| crystal | space group | system | theory | result | experiment |
|---|---|---|---|---|---|
| HfZrO4 | P21/c | - | SevenNet-l3i5 (machine-learned potential) | volume 13.0 Å³/atom | - |
| SrAu$_{4}$CTe | R3m, rhombohedral | - | PBE | density 11.00 g/cm³; mean distance to the nearest neighbour 2.553 Å; lattice constant a 3.968 Å; lattice constant c 33.71 Å; mean distance from the Au site to its first shell of neighbours 3.240 Å | - |
| TiPtPd$_{2}$Si$_{4}$ | Pm, monoclinic | uniaxial [010] strain of -1% | PBEsol | longest distance from Si to its first shell of neighbours 2.704 Å; mean transverse strain 0.379 % | - |
| BeLa$_{3}$PS$_{4}$ | P-43m, cubic | (111)-plane biaxial strain: +1.2% | PET-OMAD-S (machine-learned potential) | energy relative to the unstrained cell 2.031 meV/atom; mean in-plane stress, positive in tension 1.102 GPa | - |
| B2 RuNb | Pm-3m, cubic | - | r²SCAN+rVV10 | volume 15.9 Å³/atom | volume = 16.14 Å³/atom (diffraction) |
| Zn$_{3}$Se$_{2}$Te | Imm2, orthorhombic | - | SevenNet-l3i5 (machine-learned potential) | bulk modulus 52 GPa | - |
| RbKCa2F6 | Fm-3m | +3% uniaxial strain along [001] | PBE | volume 18.6 Å³/atom | - |
| MgPbHfTiO$_{6}$ | F-43m, cubic | - | MACE-MPA-0+D3(BJ) (machine-learned potential) | energy of formation -2.68 eV/atom | - |